DFT results

Crystal & Symmetry & Case & Theory & Remark & Result & lab value \\
\hline
Zr9V4Ni & P63/mmc & - & PBE & - & highest spin magnetic moment among all atomic sites 0.000 μ_B & - \\
S4 Sn1 V1 & P3m1 & -1.5% equibiaxial strain in (0001) & r2SCAN & - & highest spin magnetic moment among all atomic sites 1.260 μ_B & - \\
Ag2 F7 Fe1 Ga1 & Imma & - & PBE+U & - & highest spin magnetic moment among all atomic sites 3.780 μ_B & - \\
Ni3 Sb4 Y3 & I-43d & - & PBE & - & highest spin magnetic moment among all atomic sites 0.000 μ_B & - \\
B1 Ni1 O4 Y1 & Pnma & - & PBE+U & - & highest spin magnetic moment among all atomic sites 1.810 μ_B & - \\
Al1 Bi1 Fe2 O6 & R3 & - & AM05 & - & highest spin magnetic moment among all atomic sites 3.656 μ_B & - \\
Ba3 Mn2 O9 W1 & P63/mmc & - & r2SCAN & - & highest spin magnetic moment among all atomic sites 3.820 μ_B & - \\
BaSr2Co2O6 & I4/mmm & - & PBE+U & - & highest spin magnetic moment among all atomic sites 2.840 μ_B & - \\
C4 Fe1 Nb5 Rh10 & P4/m & - & PBE & - & highest spin magnetic moment among all atomic sites 2.970 μ_B & - \\
Cl6 Cu1 Dy1 Rb2 & Fm-3m & - & LDA & - & highest spin magnetic moment among all atomic sites 4.722 μ_B & - \\
Fe1 Mn1 O8 W2 & C2/m & - & r2SCAN & - & highest spin magnetic moment among all atomic sites 4.530 μ_B & - \\
Fe1 O2 Zn1 & C2/m & lattice fixed to that of FeNiO2 & PBEsol & - & highest spin magnetic moment among all atomic sites 3.440 μ_B & - \\
BiCrO3 & P4mm & at 6 GPa & PBEsol & - & highest spin magnetic moment among all atomic sites 2.650 μ_B & BiCrO3 (C2/c) at ambient pressure: ordered moment 2.55 μB (for Cr, by neutron diffraction) \\
Al1 Ga2 Gd1 O6 & R3 & lattice fixed to that of InGa2AlO6 & PBEsol & - & highest spin magnetic moment among all atomic sites 6.774 μ_B & - \\
BaAgCoF6 & Cc & - & PBE+U & - & highest spin magnetic moment among all atomic sites 3.250 μ_B & - \\
Sc3Mn2Sb3 & P63/mcm & - & PBE & - & highest spin magnetic moment among all atomic sites 3.310 μ_B & - \\
Ba2 Cu1 S3 & P-6 & pressure: 6 GPa & PBE & - & highest spin magnetic moment among all atomic sites 0.289 μ_B & - \\
Li12 Mn4 O11 S1 & Amm2 & - & PBE+U & not the ground state & highest spin magnetic moment among all atomic sites 3.785 μ_B & - \\
Bi2 Mn1 S4 & - & atomically thin sheet, ε_biax = -0.5% in plane & AM05 & - & highest spin magnetic moment among all atomic sites 4.454 μ_B & - \\
K2Ni3SiAs4 & C222 & - & PBE & - & highest spin magnetic moment among all atomic sites 0.000 μ_B & - \\
Sn2FeNbO6 & Pmm2 & -1.6% uniaxial strain along [010] & rev-vdW-DF2 & - & highest spin magnetic moment among all atomic sites 3.875 μ_B; strain energy Es 1.201 meV atom⁻¹; applied uniaxial stress (σ > 0 for tension) -1.700 GPa & - \\
F6 Fe1 Hg3 O1 & P63mc & - & PBE+U & - & highest spin magnetic moment among all atomic sites 4.300 μ_B & - \\
Eu2PtCu2Si5 & Ibam & - & PBE+U & - & highest spin magnetic moment among all atomic sites 6.680 μ_B & - \\
Nb1 Se8 Ti3 & P-4m2 & pressure: 1 GPa & r2SCAN & - & highest spin magnetic moment among all atomic sites 0.663 μ_B & - \\